formula, space group, system, measured, functional, result
SrNbSbS6, "P312, trigonal", -, -, MACE-MPA-0 (machine-learned potential), lowest optical phonon at the zone centre (negative if imaginary) -52.50 cm⁻¹
Ba3HfTi2O9 (barium hafnium titanium oxide), "Pmm2, orthorhombic", -, -, DFT-PBE, volume 13.9 Å³ per atom
RhCo, Pm-3m, -, -, MS2, density of states within about 0.2 eV of the Fermi level 0.646 states/eV per atom; mean Fermi velocity 5.030 10⁵ m/s; spin polarisation near the Fermi level -67.43 %; largest spin moment on one atom 2.242 μB
CdHgBr4 (cadmium mercury bromide), -, ultrathin sheet, -, PET-OMat-S (machine-learned potential), energy of formation -0.79 eV per atom
Sc2YN3 (scandium yttrium nitride), "P-3m1, trigonal", -, -, DFT-PBEsol, energy of formation -1.98 eV per atom
Sb, "Im-3m, cubic", -, Sb (R-3m): volume 30.14 Å³/atom (diffraction), RPBE, volume 27.9 Å³ per atom
CdSnSbBi, "R3m, rhombohedral", "ε_biax = +1.5% in the (0001) plane, all other strains zero", -, DFT-PBEsol, mean distance to the nearest neighbour 2.847 Å; shortest distance from Cd to its first shell of neighbours 2.778 Å; longest distance from Cd to its first shell of neighbours 3.036 Å
cubic perovskite PbTiO3, -, -, -, DFT (LDA), calculated smallest direct gap 1.467 eV
rutile TiO2, "P42/mnm, tetragonal", (001) plane strained biaxially by +1%, unstrained TiO2 (P42/mnm): volume 10.38 Å³/atom (diffraction), revPBE, volume 11.0 Å³ per atom
KAlSiO4, "P31c, trigonal", (0001) plane strained biaxially by -3%, unstrained KAlSiO4 (P31c): volume 14.32 Å³/atom (diffraction), DFT-PBEsol, volume 13.8 Å³ per atom
In6AlAs3Sb4, "Cm, monoclinic", P = 0.5 GPa, -, PET-OMAD-S (machine-learned potential), volume 30.7 Å³ per atom
GdGaAl4 intermetallic, "P6322, hexagonal", -, -, PBE+U, lattice constant a 5.512 Å; lattice constant c 17.30 Å
WPb2 intermetallic, "P6222, hexagonal", -, -, DFT-PBEsol, bulk modulus 109 GPa
layered LiRhO2, R-3m, -, -, DFT-PBE, bulk modulus 116 GPa
karrooite (MgTi2O5), -, (100) plane strained biaxially by +2%, unstrained MgTi2O5 (Cmcm): volume 11.37 Å³/atom (diffraction), DFT-r2SCAN, volume 11.6 Å³ per atom
TiMo intermetallic, "Cmmm, orthorhombic", -, -, DFT-r2SCAN, density of states within about 0.2 eV of the Fermi level 1.109 states/eV per atom; mean Fermi velocity 4.650 10⁵ m/s